{"formula": "TiMo", "sg": "Fd-3m", "xc": "HSE03", "electronic density of states near the Fermi level (within about 0.2 eV) [states/eV per atom]": 1.293, "mean Fermi velocity ⟨vF⟩ [10⁵ m/s]": 4.561}
{"formula": "HfCdN2", "sg": "P3m1", "xc": "PBEsol", "E_f [eV per atom]": -0.85}
{"formula": "ZrTaNbSi6", "sg": "P2", "xc": "SCAN+rVV10", "remark": "doubtful: it includes the strain energy of another functional's geometry", "E_f [eV per atom]": -0.50}
{"formula": "FeVO3", "sg": "R3c", "xc": "PBEsol", "remark": "doubtful", "E_f [eV per atom]": -1.86}
{"formula": "MgTiRuIr", "sg": "F-43m", "case": "-2% biaxial strain in the (111) plane", "xc": "LDA", "computed band gap [eV]": 0.00}
{"formula": "TiO", "sg": "P-6m2", "xc": "MS-PBEl", "cell volume per atom [Å³/atom]": 9.8, "measured": "TiO (Fm-3m): volume = 9.11 Å³/atom (diffraction)"}
{"formula": "Ga2AlInP3As", "sg": "Pm", "xc": "HSE06", "computed band gap [eV]": 1.91}
{"formula": "SnMo3W3Ge", "sg": "R3", "xc": "PET-MAD-S 1.6 (machine-learned potential)", "remark": "without LO-TO splitting", "highest optical phonon frequency at Γ [cm-1]": 232}